Computed values

LDA gives the (11-20) surface of Ge2SiC in R3m (7.1 Å film) a DOS within ~0.2 eV of EF of 0.251 states/eV per atom.

HSE06 predicts that tetragonal Ca2ZnN2 in No. 139 has a calculated band gap of 1.62 eV. When it is measured, the band gap is 1.6 eV (crystalline Ca2ZnN2, powder).

PBEsol gives rhombohedral TaTiSi2(11-20) surface in No. 166 (7.1 Å film) a DOS within ~0.2 eV of EF of 0.754 states/eV per atom.

HSE06@PBE predicts that a two-dimensional crystal of monoclinic Si3C5 in No. 8 (2 layers) has a calculated Eg (direct) of 1.565 eV.

PBEsol predicts that orthorhombic Ag2PdSn(100) surface in No. 31 (4.7 Å film) has a specific surface energy of 0.91 J m⁻².

HSE06 gives the (11-20) surface of Al2NP in P3m1 (7.0 Å film) an EA of 3.41 eV.

PBE predicts that rhombohedral Zr2Rh2BiSb(11-20) surface in No. 160 (9.0 Å film) has an avg. NN distance rNN of 2.656 Å, a separation of the film's two opposite outermost atomic planes of 7.392 Å and a closest atom–atom distance of 2.540 Å.

r2SCAN+rVV10 gives Sb substituting for Se (next to 3 Zr) in ZrMoSe4 in P-6m2 (1 in 16) a length of lattice vector a of 3.463 Å, a unit cell dimension c of 13.34 Å, a ⟨dNN⟩ (dopant site, 3-fold coordination) of 3.033 Å and a per-atom volume change ΔV/V0 of 0.460 %.

PBE+D3(BJ) predicts that a neutral vacancy on the sulfur sublattice in trigonal ordered Mg0.5Zn0.5S0.5Se0.5 in No. 156 (36-atom cell, from the pure elements) (remark: doubtful: it includes the strain energy of another functional's geometry) has an energy of formation of 4.05 eV.

GFN1-xTB (tight binding) gives a neutral vacancy on the silicon sublattice (site 3 of 5) in monoclinic Si5C3 in No. 6 (32-atom cell) a DOS within ~0.4 eV of EF of 0.120 states/eV per atom.

PBE gives orthorhombic ordered Ga0.5Al0.5As(100) surface in No. 31 (12.2 Å film) an EA of 4.11 eV.

PBE gives tetragonal ordered PbHf0.5Ti0.5O3 in No. 87 an ω_max(Γ) of the simulation cell of 774.5 cm-1.

PBE gives tetragonal CsGaRe2O6 in No. 123 (remark: doubtful) a DOS within ~0.4 eV of EF of 0.508 states/eV per atom.

r2SCAN gives trigonal SrZn2N2 in No. 164 a volume per atom of 13.5 Å³/atom.

r2SCAN predicts that orthorhombic Nb2MoSi6(001) surface in No. 21 (13.1 Å film) has an avg. NN distance rNN of 2.548 Å, a separation of the film's two opposite outermost atomic planes of 10.89 Å and a closest atom–atom distance of 2.530 Å.

SevenNet-0 (machine-learned potential) predicts that oxygen-site fluorine in orthorhombic disilicon dinitride oxide (Si2N2O) in No. 36 (1 in 6) has a substitutional energy of 1.70 eV.

PW91 gives orthorhombic ordered PtGe0.5Si0.5(100) surface in No. 31 (5.4 Å film) an electron work function of 4.77 eV.

optB88-vdW predicts that nickel-site magnesium (4-fold site) in tetragonal trinickel tetrasulfide (Ni3S4) in No. 141 (1 in 12) has a DOS within ~0.4 eV of EF of 0.630 states/eV per atom.

PBE+D3(BJ) predicts that a two-dimensional crystal of monoclinic ordered Hf0.5Zr0.25Ti0.25S2 in No. 10 (1 layer) has a valence band maximum below the vacuum level of 6.19 eV.

PBEsol predicts that a neutral vacancy on the aluminum sublattice (next to 2 As and 2 P) in monoclinic ordered Ga0.25Al0.75P0.75As0.25 in No. 8 (under -1% of biaxial strain in the (001) plane (on the ordered crystal's own axes), 32-atom cell) has an average outward relaxation of the first-neighbor shell around the defect of -0.283 Å and a largest atomic shift in the host crystal of 0.452 Å.

MACE-MPA-0 (machine-learned potential) gives Cu3Au-type Ag3Au a Hill shear modulus of 27.19 GPa, a VRH Young's modulus of 74.22 GPa and a mixing energy relative to Ag and Au in the Fm-3m structure of -42.72 meV per atom.

PET-OMat-S (machine-learned potential) gives the (110) surface of VFeSb in F-43m (8.1 Å film) a specific surface energy of 1.59 J m⁻².

TPSS gives monoclinic BaAsBr(010) surface in No. 9 (9.8 Å film) (remark: doubtful: the cells may differ in a second way, such as a distortion that only some of them made, so their differences needn't come from the stated change) a valence band maximum below the vacuum level of 3.51 eV.

PBEsol gives monoclinic Ti2WSi6 in No. 12 a closest atom–atom distance of 2.598 Å.

PBE+D3(BJ) predicts that a two-dimensional crystal of monoclinic Mg2ZnCl6 in No. 12 (1 layer) has a calculated band gap of 4.84 eV.

PBEsol predicts that the (11-20) facet of rhombohedral zinc zirconate (ZnZrO3) in No. 161 (7.9 Å film) has an avg. NN distance rNN of 1.968 Å, a separation of the film's two opposite outermost atomic planes of 7.360 Å and a closest atom–atom distance of 1.854 Å.

PBE gives a two-dimensional crystal of ordered GaSe0.25S0.75 an avg. NN distance rNN of 2.389 Å, a thickness excluding van der Waals radii of 4.800 Å, a length of lattice vector a of 3.689 Å, a lattice constant b of 6.380 Å, a mean bond length at the Se site for 3-fold coordination of 2.476 Å and a mean bond length at the S site for 3-fold coordination of 2.380 Å.

r2SCAN gives the (10-10) surface of HfZr2CN2 in P-3m1 (5.6 Å film) a DOS within ~0.2 eV of EF of 0.493 states/eV per atom.

rev-vdW-DF2 gives a substitutional nitrogen dopant (site 1 of 2) in hexagonal graphite (carbon) (3.57% N) a length of lattice vector a of 2.460 Å, a unit cell dimension c of 6.578 Å, a ⟨dNN⟩ (dopant site, 3-fold coordination) of 1.410 Å and a per-atom volume change ΔV/V0 of -1.365 %.

PBEsol+SOC predicts that the (0001) surface of rhombohedral Sb in R-3m (14.7 Å film) (remark: doubtful: it includes the strain energy of another functional's geometry) has a specific surface energy of 0.29 J m⁻².

PBE+D3(BJ) predicts that tetragonal Ag2CuIn(100) surface in No. 119 (4.0 Å film) has an electron work function of 4.14 eV.

PBE predicts that trigonal ordered Cd0.5Zn0.5S(11-20) surface in No. 156 (7.9 Å film) has a valence band maximum below the vacuum level of 6.14 eV.